{"compound": "tetragonal O3PbTi", "method": "HSE06", "calculated E_g (direct) [eV]": 3.960, "reciprocal of the direction-averaged inverse hole effective mass [m₀]": 0.549}
{"compound": "Ag2O3", "space_group": "Fdd2, #43", "system": "(100) biaxial strain, ε_∥ = +2%, ε_⊥ = 0", "method": "HSE06", "calculated E_g (direct) [eV]": 1.823}
{"compound": "Al4BaCaO8", "space_group": "Pm, #6", "method": "HSE12", "calculated E_g (direct) [eV]": 6.638, "median energy of optical transitions [eV]": 14.44}
{"compound": "Bi3O2S4Sb", "space_group": "Cm, #8", "system": "external pressure of 4.5 GPa", "method": "sX-LDA", "calculated E_g (direct) [eV]": 1.423}
{"compound": "bcc F6S", "space_group": "Im-3m, #229", "system": "external pressure of 6 GPa", "method": "rev-vdW-DF2", "calculated E_g (direct) [eV]": 6.014}
{"compound": "C11H20N2S3", "space_group": "P1, #1", "method": "M06-2X", "calculated E_g (direct) [eV]": 6.062}
{"compound": "CaPbSnSrTe4", "space_group": "P2/m, #10", "method": "BLYP", "calculated E_g (direct) [eV]": 1.354}
{"compound": "AsCu2KO4", "space_group": "I222, #23", "method": "HSE06", "calculated E_g (direct) [eV]": 2.562, "reciprocal of the direction-averaged inverse hole effective mass [m₀]": 1.279}
{"compound": "CdGa4P4S", "space_group": "R3m, #160", "method": "HSE06", "calculated E_g (direct) [eV]": 2.426}
{"compound": "C3H12GaN", "space_group": "R3m, #160", "system": "external pressure of 8 GPa", "method": "HSE06+D3", "calculated E_g (direct) [eV]": 6.852}
{"compound": "SeZn", "space_group": "R3m, #160", "system": "(0001) in-plane biaxial strain of +1%", "method": "MS2", "calculated E_g (direct) [eV]": 1.552, "observed": "unstrained SeZn (zincblende, F-43m): band gap 2.7 eV (298 K)"}
{"compound": "CdO3Zn2", "space_group": "P3m1, #156", "system": "(10-10) in-plane biaxial strain of +1.5%", "method": "revPBE0", "calculated E_g (direct) [eV]": 1.818}
{"compound": "As2Cd2O7", "space_group": "P-1, #2", "system": "lattice parameters set to Mg2As2O7 values", "method": "r2SCAN", "calculated E_g (direct) [eV]": 2.667}
{"compound": "Ti2SnSe6", "space_group": "C2/m", "method": "BEEF-vdW", "remark": "doubtful: the gap is so narrow that the bands may be crossed or inverted", "calculated E_g (direct) [eV]": 0.340}
{"compound": "SiO2", "space_group": "Imma", "method": "PBEsol", "calculated E_g (direct) [eV]": 2.144, "observed": "SiO2 (P42/mnm): optical gap 8.75 eV (single crystal, 290 K, optical absorption threshold)"}
{"compound": "CN2Zn", "space_group": "R-3m, #166", "system": "uniaxially strained by -1% along [1-100]", "method": "vdW-DF2", "calculated E_g (direct) [eV]": 3.105}